Experiment gives ZnTe (P63mc) a band gap of 2.3 eV (nanostructure, micro-photoluminescence of single nanowires at room temperature). With rMGGAC, we obtain for hexagonal zinc telluride (P6$_3$mc) ([11$\bar{2}$0] axis strained by +2%, remaining dimensions unchanged) a calculated smallest direct gap of 2.390 eV.

With BEEF-vdW, we obtain for monoclinic Cu$_2$F$_6$Sr (C2/m) (remark: doubtful: it includes the strain energy of another functional's geometry) an energy of formation of -2.38 eV/atom.

With r2SCAN-L, we obtain for trigonal ordered Na$_{0.5}$K$_{2.5}$P (P3m1) (remark: doubtful) a hole mass (harmonic mean over directions) of 1.867 m_e.

Calculations on monoclinic C$_4$H$_{10}$Cl$_2$N$_{10}$Zn (C2/c) (at a pressure of 8 GPa) with HSE06 hybrid DFT yield a calculated band gap of 5.69 eV.

With DFT-LDA, we obtain for rhombohedral FeO$_3$Tl (R$\bar{3}$) (under +1.5% shear between [1$\bar{1}$00] and [11$\bar{2}$0]) a largest spin moment on one atom of 1.947 μB.

With r2SCAN meta-GGA, we obtain for rhombohedral V$_4$W (R$\bar{3}$m) a volume of 13.8 Å³/atom.

With PBEsol+DMFT, we obtain for monoclinic Hf$_2$S$_5$SeV (Cm) a largest lasting moment of a d shell in the paramagnet of 1.111 μB, a largest instantaneous moment of a d shell of 1.952 μB and a mass enhancement of the quasiparticles of 2.042.

Calculations on CdHg2ZnTe4 (R3m) with vdW-DF2 yield a calculated band gap of 0.00 eV.